Compound & Space group & Case & Method & Remark & Result & experimental value \\
\hline
B3-type AlN with cation-site occupancies of 8.33% Sr and 8.33% Hf & - & fully relaxed, single Al40Sr4Hf4N48 SQS & r2SCAN & not checked against measurements & lattice parameter a 4.507 angstrom & - \\
zinc blende GaN with Li on 2.08% of the cation sites and Si on 4.17% of the cation sites & - & stress-free, one quasi-random Ga45Si2LiN48 cell & r2SCAN & not checked against measurements & lattice parameter a 4.486 angstrom & - \\
layered hexagonal (held flat) AlN with B on 4.17% of the cation sites and La on 4.17% of the cation sites & - & stress-free, one quasi-random Al44B2La2N48 cell & LDA & not checked against measurements & lattice parameter a 3.307 angstrom; lattice parameter c 4.200 angstrom & - \\
perovskite-phase NaTaO3 & - & (110) film at +2% biaxial strain, space group Pna21, pseudocubic axes a ≤ b & PBEsol & not checked against measurements & lattice parameter a 3.904 angstrom; unit cell parameter b 3.904 angstrom; c 3.968 angstrom; volume per f.u. 60.44 Å³; mean metal–anion–metal bridging angle between octahedra 160.6 degrees; largest departure of a unit-cell angle from 90° 1.9 degrees & - \\
B3-type Al0.67Sc0.33N with cation-site occupancies of 2.08% Zn and 2.08% Si & - & fully relaxed, single Al30Sc16SiZnN48 SQS & PBEsol & not checked against measurements & lattice parameter a 4.532 angstrom & - \\
rutile TiO2 with 1 Mg for Ti and 1 O vacancy in 8 formula units & - & lowest arrangement found, (101) film clamped to the lattice of RuO2, space group P1, the ideal rutile cell's axes & r2SCAN+rVV10 & not checked against measurements; for one orientation of the dopants; the film keeps a shear from its dopants' order & lattice parameter a 4.611 angstrom; unit cell parameter b 4.466 angstrom; c 2.997 angstrom & - \\
rock salt Al0.75Sc0.25N with Mg on 4.17% of the cation sites and Hf on 4.17% of the cation sites & - & stress-free, one quasi-random Al32Sc12Hf2Mg2N48 cell & LDA & not checked against measurements & lattice parameter a 4.173 angstrom & - \\
Hf0.5Zr0.5O2 (polar orthorhombic Pca2₁) doped with Tb on 6.25% of the cation sublattice and charge-balanced by vacancies on 1.56% of O sites & - & fully relaxed, single Hf15Zr15Tb2O63 SQS & HSE06 & not checked against measurements & lattice parameter a 5.273 angstrom; b-axis lattice parameter 5.064 angstrom; lattice parameter c 5.103 angstrom & - \\
polar orthorhombic (Pca21) Hf0.25Zr0.75O2 with Mg on 3.12% of the cation sites and compensating vacancies on 1.56% of the O sites & - & stress-free, one quasi-random Zr24Hf7MgO63 cell & LDA & not checked against measurements & lattice parameter a 5.196 angstrom; b-axis lattice parameter 5.005 angstrom; lattice parameter c 5.034 angstrom & - \\
GaPtZr & P-62m & - & r2SCAN & the lattice has imaginary phonons at 295 K in one or more functionals & lattice parameter a 7.1277 angstrom; c 3.6007 angstrom & - \\
GaN, layered hexagonal, buckling suppressed by constraint, cation-site dopants Ca (16.7%) and Ti (16.7%) & - & film constrained in plane to the (0001) net of the wurtzite phase, equibiaxial strain +2%, alloy modeled by one Ga32Ca8Ti8N48 SQS & PBEsol & not checked against measurements & lattice parameter a 3.366 angstrom; lattice parameter c 4.750 angstrom & - \\
zinc blende AlN with Ca on 4.17% of the cation sites and Ge on 4.17% of the cation sites & - & stress-free, one quasi-random Al44Ca2Ge2N48 cell & r2SCAN & not checked against measurements & lattice parameter a 4.408 angstrom & - \\
CoReB & Pnma & - & r2SCAN & the lattice has imaginary phonons at 295 K in one or more functionals & lattice parameter a 5.5994 angstrom; unit-cell parameter b 3.2407 angstrom; c 6.4661 angstrom & a = 5.648, b = 3.221, c = 6.554 Å (diffraction, on the paper's own axes) \\
B3-type GaN with cation-site occupancies of 33.3% Ca and 16.7% Nb & - & fully relaxed, single Ga24Ca16Nb8N48 SQS & r2SCAN+rVV10 & not checked against measurements & lattice parameter a 4.794 angstrom & - \\
GaN, layered hexagonal, buckling suppressed by constraint, cation-site dopants Zn (8.33%) and Ti (8.33%) & - & film constrained in plane to the (0001) net of the wurtzite phase, equibiaxial strain 0%, alloy modeled by one Ga40Zn4Ti4N48 SQS & r2SCAN & not checked against measurements & lattice parameter a 3.203 angstrom; lattice parameter c 5.002 angstrom & - \\
Sc/F co-doped SrZrO3 perovskite (1 Sc replacing Zr and 1 F replacing O per 8 f.u.) & - & lowest-energy config. found, stress = 0, SG P1, pseudocubic a ≤ b ≤ c & r2SCAN+rVV10 & not checked against measurements & lattice parameter a 4.096 angstrom; unit cell parameter b 4.097 angstrom; c 4.098 angstrom; volume per f.u. 68.77 Å³; mean metal–anion–metal bridging angle between octahedra 155.5 degrees; largest departure of a unit-cell angle from 90° 0.4 degrees & - \\
Ruddlesden-Popper Sr5Ti4O13 with 1 Ca for Sr in 2 formula units & - & stress-free, space group P1, the ideal Ruddlesden-Popper cell's axes a ≤ b & PBEsol & not checked against measurements & lattice parameter a 3.885 angstrom; unit cell parameter b 3.892 angstrom; c 35.557 angstrom; volume per f.u. 268.76 Å³; mean metal–anion–metal bridging angle between octahedra 172.2 degrees; largest departure of a unit-cell angle from 90° 0.2 degrees & - \\
Pca2_1 ZrO2:(La,Sc) with 3.12% La and 3.12% Sc on the cation sublattice and 1.56% charge-compensating V_O on the O sublattice & - & fully relaxed, single Zr30LaScO63 SQS & HSE06 & not checked against measurements & lattice parameter a 5.276 angstrom; b-axis lattice parameter 5.065 angstrom; lattice parameter c 5.106 angstrom & - \\
layered hexagonal ZnO doped with 33.3 cat% Mn, held flat & - & fully relaxed, single Zn32Mn16O48 SQS & r2SCAN+rVV10 & not checked against measurements & lattice parameter a 3.477 angstrom; lattice parameter c 4.446 angstrom & - \\
GaN, layered hexagonal, buckling suppressed by constraint, cation-site dopants Be (16.7%) and Hf (16.7%) & - & fully relaxed, single Ga32Be8Hf8N48 SQS & r2SCAN & not checked against measurements & lattice parameter a 3.297 angstrom; lattice parameter c 4.782 angstrom & - \\
layered hexagonal (held flat) GaN with Gd on 33.3% of the cation sites & - & clamped to the wurtzite phase's (0001) plane at -1% biaxial strain, one quasi-random Ga32Gd16N48 cell & PBEsol & not checked against measurements & lattice parameter a 3.371 angstrom; lattice parameter c 5.525 angstrom & - \\
polar orthorhombic (Pca21) ZrO2 with Se on 3.12% of the anion sites & - & unstrained Zr32O62Se2 supercell & HSE06 & not checked against measurements & lattice parameter a 5.305 angstrom; b-axis lattice parameter 5.106 angstrom; lattice parameter c 5.110 angstrom & - \\
perovskite-phase GdScO3 & - & (111) film, +2% epitaxial strain, P21/c structure, pseudocubic cell with a ≤ b ≤ c & PBEsol & not checked against measurements & lattice parameter a 3.933 angstrom; unit cell parameter b 3.933 angstrom; c 4.017 angstrom; volume per f.u. 62.03 Å³; mean metal–anion–metal bridging angle between octahedra 140.9 degrees; largest departure of a unit-cell angle from 90° 2.5 degrees & - \\
Ge-doped polar orthorhombic Hf0.75Zr0.25O2 (Pca2₁) with Ge on 6.25% of cation sites & - & fully relaxed, single Hf23Zr7Ge2O64 SQS & LDA & not checked against measurements & lattice parameter a 5.207 angstrom; b-axis lattice parameter 4.967 angstrom; lattice parameter c 4.995 angstrom & - \\